{"compound": "rutile iron(II) fluoride", "space_group": "P42/mnm", "method": "LAK", "elastic constant C33 [GPa]": 191, "elastic constant C44 [GPa]": 34.8, "elastic constant C66 [GPa]": 80.9, "lab value": "C33 = 184 GPa (1.5 K)"}
{"compound": "Nb2CAs MAX phase", "method": "r2SCAN+D3", "elastic constant C33 [GPa]": 384, "elastic constant C44 [GPa]": 180, "elastic constant C66 [GPa]": 119}
{"compound": "half-Heusler titanium cobalt antimonide", "method": "r²SCAN", "elastic constant C33 [GPa]": 289, "elastic constant C44 [GPa]": 75.5, "elastic constant C66 [GPa]": 75.5}
{"compound": "smithsonite (zinc carbonate)", "space_group": "R-3c", "method": "revPBE+D3", "elastic constant C33 [GPa]": 146, "elastic constant C44 [GPa]": 41.8, "elastic constant C66 [GPa]": 65.9}
{"compound": "Nb2AlC MAX phase", "space_group": "P63/mmc", "method": "revPBE", "elastic constant C33 [GPa]": 285, "elastic constant C44 [GPa]": 135, "elastic constant C66 [GPa]": 109}
{"compound": "trigonal calcium hydroxide (Ca(OH)2)", "space_group": "P-3m1", "method": "r2SCANh", "elastic constant C33 [GPa]": 43.5, "elastic constant C44 [GPa]": 12.3, "elastic constant C66 [GPa]": 37.5, "lab value": "C33 = 35.4 GPa (single crystal, Brillouin scattering), C44 = 12 GPa (single crystal, Brillouin scattering), C66 = 35 GPa (single crystal, Brillouin scattering)"}
{"compound": "γ-copper(I) iodide", "space_group": "F-43m", "method": "revPBE", "elastic constant C33 [GPa]": 44.2, "elastic constant C44 [GPa]": 20.5, "elastic constant C66 [GPa]": 20.5, "lab value": "C44 = 18.2 GPa (sphalerite)"}
{"compound": "diopside (calcium magnesium metasilicate)", "space_group": "C2/c", "method": "optB88-vdW", "elastic constant C33 [GPa]": 264, "elastic constant C44 [GPa]": 79.6, "elastic constant C66 [GPa]": 74.9}